Simulation summary

cubic HfPbO3 (relaxed from Pmmm) was studied in revTPSS, where its calculated band gap E_g equals 2.43 eV. When HfPbO3 (perovskite, Pbam) is measured, the band gap is 3.4 eV (optical measurement).

Within LDA, NaCl-type SnSb ([111] axis strained uniaxially by +2%) is found to have a calculated band gap E_g of 0.00 eV. As measured, unstrained SnSb (phase not stated) has a band gap of 0 eV (a metal, no gap).

Within GLLB-SC, Al2GaIn2P5 in Cm (biaxial ε_∥ = +2.25%, (100) plane) is found to have a calculated band gap E_g of 2.45 eV.

Within r²SCAN, RuCoNi2Si8 in P2/m (-1% biaxial strain in the (001) plane) is found to have a calculated band gap E_g of 0.00 eV.

Al2ScY3N6 in Pmmm was studied in LDA, where its calculated band gap E_g equals 0.36 eV.

B1 InN (at the lattice parameters of ZrN) was studied in GGA-PBE, where its calculated band gap E_g equals 0.34 eV. In experiments on unstrained InN (phase not stated), the band gap is 0.7 eV (approximate, revised value).

Within HSE, a 2D slab of MoWSe4 is found to have a calculated band gap E_g of 2.09 eV.

Within GGA-PBE, Pb2ZrTiO6 in P4/mmm is found to have a calculated band gap E_g of 1.66 eV.

GeCSe4 in Cc was studied in optB86b-vdW, where its calculated band gap E_g equals 1.18 eV.

Within r²SCAN, Zr2CN in P4/mmm (+3.6% shear strain between [110] and [001]) is found to have a calculated band gap E_g of 0.00 eV.

Ga3AlN4 in P-43m was studied in HSE, where its calculated band gap E_g equals 3.55 eV. In the lab, Ga3AlN4 (alloy, P63mc) shows a band gap of 3.95 eV (film, 106 nm, 300 K, spectroscopic ellipsometry).

Within B3LYP, NbTe4 in P4/mcc is found to have a calculated band gap E_g of 0.00 eV. Measurements on it find a band gap of 0 eV (metallic, no gap).